Formula; Symmetry; Theory; Remark; Result; expt.
Bi2InGaO6; P-6m2; GGA-PBE; doubtful: it includes the strain energy of another functional's geometry; ΔEf -1.3 eV/atom; -
rhombohedral Bi; R-3m; MACE-MPA-0 (machine-learned potential); -; V/N 37 Å³ per atom; volume 35.07 Å³/atom (78 K, diffraction)
Al3P2As; I-4m2; GGA-PBE; -; "elastic stiffness c13 56.93 GPa; elastic stiffness c33 117.3 GPa; elastic stiffness c44 57.14 GPa"; -
Pb7S4Se3; R-3m; GGA-PBEsol; -; ΔEf -0.6 eV/atom; -